Calculated properties

Compound; Symmetry; System; Functional; Remark; Result; expt.
Pb4Mg3S7; R-3m, #166; -; hybrid DFT (HSE06); -; "a-axis lattice constant 3.956 angstrom; length of lattice vector c 69.70 angstrom; mass per unit volume 5.938 g/cm³; avg. NN distance r_NN 2.804 angstrom; minimum distance from Pb to its nearest neighbors 2.925 angstrom; longest Pb bond length in the first coordination shell 2.954 angstrom"; -
C6H2F4O2; P21/c; -; r²SCAN+D3(BJ); -; "a-axis lattice constant 6.545 angstrom; mass per unit volume 2.079 g/cm³; avg. NN distance r_NN 1.240 angstrom; angle β between the conventional lattice vectors a and c 109.1 °"; -
In2YRbBr6; R3, #146; -; hybrid DFT (HSE06); -; "a-axis lattice constant 8.202 angstrom; length of lattice vector c 21.10 angstrom; mass per unit volume 3.580 g/cm³; avg. NN distance r_NN 2.957 angstrom; minimum distance from In to its nearest neighbors 3.262 angstrom; longest In bond length in the first coordination shell 3.471 angstrom"; -
FeS; P-6m2, #187; pressure: 6 GPa; DFT (PBEsol); not the ground state; "a-axis lattice constant 3.110 angstrom; mass per unit volume 6.028 g/cm³; avg. NN distance r_NN 2.305 angstrom; minimum distance from Fe to its nearest neighbors 2.305 angstrom; longest Fe bond length in the first coordination shell 2.305 angstrom; change in cell volume -4.857 %"; FeS (phase not stated) at ambient pressure: density = 4.8 g/cm³ (298 K)
NbLaBa2O6; C2/m, #12; -; hybrid DFT (HSE06); -; "a-axis lattice constant 10.49 angstrom; b-axis lattice constant 6.075 angstrom; length of lattice vector c 6.142 angstrom; mass per unit volume 6.247 g/cm³; avg. NN distance r_NN 2.172 angstrom; angle β between the conventional lattice vectors a and c 125.1 °"; -
Hg3Zn3Se4Te2; Cm; +0.8% biaxial strain in the (100) plane; hybrid DFT (HSE06); -; "a-axis lattice constant 15.79 angstrom; b-axis lattice constant 4.338 angstrom; length of lattice vector c 10.35 angstrom; mass per unit volume 6.670 g/cm³; avg. NN distance r_NN 2.567 angstrom; minimum distance from Te to its nearest neighbors 2.636 angstrom"; -
AlGaIn5N7; R3m, #160; ε_[0001] = -1%, uniaxial; DFT (r2SCAN); -; "a-axis lattice constant 3.197 angstrom; length of lattice vector c 54.55 angstrom; mass per unit volume 7.930 g/cm³; avg. NN distance r_NN 2.235 angstrom; minimum distance from In to its nearest neighbors 2.290 angstrom; longest In bond length in the first coordination shell 2.319 angstrom"; -
Ni3CoSiGe; P-6m2, #187; -; DFT (r2SCAN); -; "a-axis lattice constant 3.923 angstrom; length of lattice vector c 4.961 angstrom; mass per unit volume 8.432 g/cm³; avg. NN distance r_NN 2.319 angstrom"; -
C6H15N3O7; P21, #4; pressure: 0.5 GPa; rVV10; -; "a-axis lattice constant 7.462 angstrom; b-axis lattice constant 5.442 angstrom; length of lattice vector c 12.73 angstrom; mass per unit volume 1.555 g/cm³; avg. NN distance r_NN 1.130 angstrom; minimum distance from O to its nearest neighbors 1.089 angstrom"; C6H15N3O7 (P21): a = 7.851, b = 5.441, c = 12.806 Å (X-ray diffraction, on the paper's own axes)
Ag3Pt3La2; Amm2, #38; -; DFT (r2SCAN); -; "a-axis lattice constant 4.593 angstrom; b-axis lattice constant 5.845 angstrom; length of lattice vector c 12.72 angstrom; mass per unit volume 11.54 g/cm³; avg. NN distance r_NN 2.872 angstrom; minimum distance from Ag to its nearest neighbors 2.824 angstrom"; -
Al6WTi; C2/m, #12; ε_[100] = +0.5%, uniaxial; DFT (r2SCAN); -; "a-axis lattice constant 9.252 angstrom; b-axis lattice constant 3.773 angstrom; length of lattice vector c 7.631 angstrom; mass per unit volume 5.391 g/cm³; avg. NN distance r_NN 2.679 angstrom; minimum distance from Ti to its nearest neighbors 2.681 angstrom"; -
PdRh2Ir4Cr; P-4m2, #115; -; DFT (PBEsol); -; "a-axis lattice constant 3.789 angstrom; length of lattice vector c 7.590 angstrom; mass per unit volume 17.27 g/cm³; avg. NN distance r_NN 2.643 angstrom"; -
Sn3TiS7Te; P3m1, #156; ε_[11-20] = +2.4%, uniaxial; r²SCAN+rVV10; -; "a-axis lattice constant 3.654 angstrom; length of lattice vector c 24.01 angstrom; mass per unit volume 4.453 g/cm³; avg. NN distance r_NN 2.561 angstrom; minimum distance from Te to its nearest neighbors 2.900 angstrom; longest Te bond length in the first coordination shell 2.901 angstrom"; -
PbMgSSe; R3m, #160; ε_[0001] = +2.4%, uniaxial; DFT (PBEsol); -; "a-axis lattice constant 3.953 angstrom; length of lattice vector c 20.47 angstrom; mass per unit volume 6.159 g/cm³; avg. NN distance r_NN 2.766 angstrom; minimum distance from Pb to its nearest neighbors 3.000 angstrom; longest Pb bond length in the first coordination shell 3.003 angstrom"; -
HfZn4GeO8; C2/m, #12; -; DFT (r2SCAN); -; "a-axis lattice constant 10.47 angstrom; b-axis lattice constant 5.939 angstrom; length of lattice vector c 6.082 angstrom; mass per unit volume 6.836 g/cm³; avg. NN distance r_NN 1.955 angstrom; angle β between the conventional lattice vectors a and c 124.6 °"; -
Co3Ir3Mo2; Pm, #6; -; DFT (r2SCAN); -; "a-axis lattice constant 5.340 angstrom; b-axis lattice constant 4.270 angstrom; length of lattice vector c 5.344 angstrom; mass per unit volume 14.85 g/cm³; avg. NN distance r_NN 2.587 angstrom; angle β between the conventional lattice vectors a and c 119.8 °"; -
AlInZnZr; Pmmm, #47; -; DFT (PBEsol); -; "a-axis lattice constant 4.109 angstrom; b-axis lattice constant 4.145 angstrom; length of lattice vector c 4.225 angstrom; mass per unit volume 6.887 g/cm³; avg. NN distance r_NN 2.918 angstrom"; -
ZnCdCs4Ge2; C2/m, #12; +3% biaxial strain parallel to (001); DFT (r2SCAN); -; "a-axis lattice constant 8.408 angstrom; b-axis lattice constant 12.04 angstrom; length of lattice vector c 6.555 angstrom; mass per unit volume 4.279 g/cm³; avg. NN distance r_NN 3.183 angstrom; minimum distance from Ge to its nearest neighbors 2.425 angstrom"; -
TiRuBi2O6; R-3m, #166; pressure: 1.5 GPa; DFT (r2SCAN); -; "a-axis lattice constant 5.458 angstrom; length of lattice vector c 14.73 angstrom; mass per unit volume 8.688 g/cm³; avg. NN distance r_NN 2.045 angstrom; minimum distance from Ru to its nearest neighbors 2.059 angstrom; longest Ru bond length in the first coordination shell 2.059 angstrom"; -
C10H14O4Pt; P-1, #2; -0.8% biaxial strain parallel to (001); HSE06+D3; -; "a-axis lattice constant 5.742 angstrom; b-axis lattice constant 6.833 angstrom; length of lattice vector c 7.908 angstrom; mass per unit volume 2.437 g/cm³; avg. NN distance r_NN 1.171 angstrom; minimum distance from Pt to its nearest neighbors 1.980 angstrom"; C10H14O4Pt (P-1): a = 5.724, b = 7.075, c = 7.942 Å (single crystal, 200 K, single-crystal X-ray diffraction, on the paper's own axes)
H3Se2; P1, #1; pressure: 4 GPa; HSE06+D3; -; "a-axis lattice constant 3.880 angstrom; b-axis lattice constant 5.251 angstrom; length of lattice vector c 7.059 angstrom; mass per unit volume 3.872 g/cm³; avg. NN distance r_NN 1.478 angstrom; minimum distance from Se to its nearest neighbors 1.465 angstrom"; -
C10H7N3; P-1, #2; +1.2% biaxial strain parallel to (010); r²SCAN+D3(BJ); -; "a-axis lattice constant 6.721 angstrom; b-axis lattice constant 6.810 angstrom; length of lattice vector c 9.485 angstrom; mass per unit volume 1.375 g/cm³; avg. NN distance r_NN 1.149 angstrom; minimum distance from H to its nearest neighbors 1.013 angstrom"; -
MoCa2SrN4; Pmn21, #31; -; hybrid DFT (HSE06); -; "a-axis lattice constant 7.762 angstrom; b-axis lattice constant 6.486 angstrom; length of lattice vector c 5.545 angstrom; mass per unit volume 3.804 g/cm³; avg. NN distance r_NN 2.031 angstrom; minimum distance from Sr to its nearest neighbors 2.421 angstrom"; -
HfCu2SSe2; C2/m, #12; ε_[010] = -1.2%, uniaxial; hybrid DFT (HSE06); -; "a-axis lattice constant 18.85 angstrom; b-axis lattice constant 3.774 angstrom; length of lattice vector c 6.865 angstrom; mass per unit volume 6.766 g/cm³; avg. NN distance r_NN 2.402 angstrom; minimum distance from Se to its nearest neighbors 2.398 angstrom"; -
nine-layer rhombohedral RuBaO3; -; -; DFT (r2SCAN); -; "a-axis lattice constant 5.754 angstrom; length of lattice vector c 21.58 angstrom; mass per unit volume 6.919 g/cm³; avg. NN distance r_NN 2.169 angstrom; minimum distance from O to its nearest neighbors 1.975 angstrom; longest O bond length in the first coordination shell 2.007 angstrom"; a = 5.75, c = 21.6 Å (9R, ceramic)
ZrAg2Rb2Se4; C222, #21; pressure: 2 GPa; hybrid DFT (HSE06); -; "a-axis lattice constant 6.164 angstrom; b-axis lattice constant 13.63 angstrom; length of lattice vector c 6.148 angstrom; mass per unit volume 5.105 g/cm³; avg. NN distance r_NN 2.784 angstrom; minimum distance from Se to its nearest neighbors 2.534 angstrom"; -
V3Au; Pm-3m; -; DFT (r2SCAN); -; "a-axis lattice constant 3.850 angstrom; mass per unit volume 10.18 g/cm³; avg. NN distance r_NN 2.723 angstrom"; a = 3.964 Å (diffraction)
FeTe3; P21/m, #11; -; rev-vdW-DF2; -; "a-axis lattice constant 6.255 angstrom; b-axis lattice constant 3.519 angstrom; length of lattice vector c 9.385 angstrom; mass per unit volume 7.381 g/cm³; avg. NN distance r_NN 2.630 angstrom; angle β between the conventional lattice vectors a and c 107.2 °"; -
Co5RuW2; Amm2, #38; ε_[010] = +1.5%, uniaxial; DFT (r2SCAN); -; "a-axis lattice constant 4.097 angstrom; b-axis lattice constant 5.222 angstrom; length of lattice vector c 8.869 angstrom; mass per unit volume 13.36 g/cm³; avg. NN distance r_NN 2.501 angstrom; minimum distance from W to its nearest neighbors 2.499 angstrom"; -
Pd5Ag4; I4/mmm; -; DFT (r2SCAN); -; "a-axis lattice constant 8.507 angstrom; length of lattice vector c 3.957 angstrom; mass per unit volume 11.17 g/cm³; avg. NN distance r_NN 2.802 angstrom"; -
Cu3AsS4; P-43m, #215; -; DFT (r2SCAN); -; "a-axis lattice constant 5.258 angstrom; mass per unit volume 4.498 g/cm³; avg. NN distance r_NN 2.274 angstrom; minimum distance from S to its nearest neighbors 2.270 angstrom; longest S bond length in the first coordination shell 2.297 angstrom"; Cu3AsS4 (enargite, Pmn21): density = 4.463 g/cm³ (299 K)
InAl4P4Sb; R3m; +2% biaxial strain in the (0001) plane; hybrid DFT (HSE06); -; "a-axis lattice constant 4.104 angstrom; length of lattice vector c 48.87 angstrom; mass per unit volume 3.274 g/cm³; avg. NN distance r_NN 2.405 angstrom; minimum distance from Sb to its nearest neighbors 2.585 angstrom; longest Sb bond length in the first coordination shell 2.804 angstrom"; -